Simulation summary

Calculations on cubic ordered GaSb0.75P0.25 in P-43m, cubic with r²SCAN yield an average volume per atom of 26.5 A^3/atom.
With GGA-PBE, we obtain for HfZrCoP in P-1 (2 + 2 superlattice) an average volume per atom of 16.4 A^3/atom.
With PET-OMAD-S (machine-learned potential), we obtain for trigonal HgPbMg2Se4 in P3m1, trigonal (3/3 SL) an average volume per atom of 29.6 A^3/atom.
With EAM (force field), we obtain for monoclinic Co2PdPtNi4 in P2/m, monoclinic (2/2 SL) an average volume per atom of 11.9 A^3/atom.
Calculations on rhombohedral HgPbO3 in R-3c, rhombohedral with GGA-PBE yield an average volume per atom of 15.1 A^3/atom.
Calculations on MgCdZn2O4 in P-4m2 (2 + 2 superlattice) with LDA yield an average volume per atom of 12.4 A^3/atom.
Calculations on tetragonal ordered Zr0.5Ti0.5N in P4/nmm, tetragonal (2/2 SL) with MACE-MPA-0 (machine-learned potential) yield an average volume per atom of 11.1 A^3/atom.
With GGA-PBE, we obtain for tetragonal GeSi2 in I4_1/amd, tetragonal an average volume per atom of 21.5 A^3/atom.
Experiment gives NbAs (I41md) a volume of 17.39 Å³/atom (diffraction). Calculations on tetragonal NbAs in I4_1md, tetragonal with GGA-PBEsol yield an average volume per atom of 17.1 A^3/atom.
Calculations on monoclinic PtRuNi2Si2Ge2 in Pm, monoclinic (1/1 SL) with GGA-PBE yield an average volume per atom of 14.2 A^3/atom.
With GGA-PBE, we obtain for tetragonal Ru2IrNi in I4/mmm, tetragonal an average volume per atom of 13.3 A^3/atom.
Calculations on hexagonal TiWSe4 in P-6m2, hexagonal with r2SCAN+D3(BJ) yield an average volume per atom of 21.2 A^3/atom.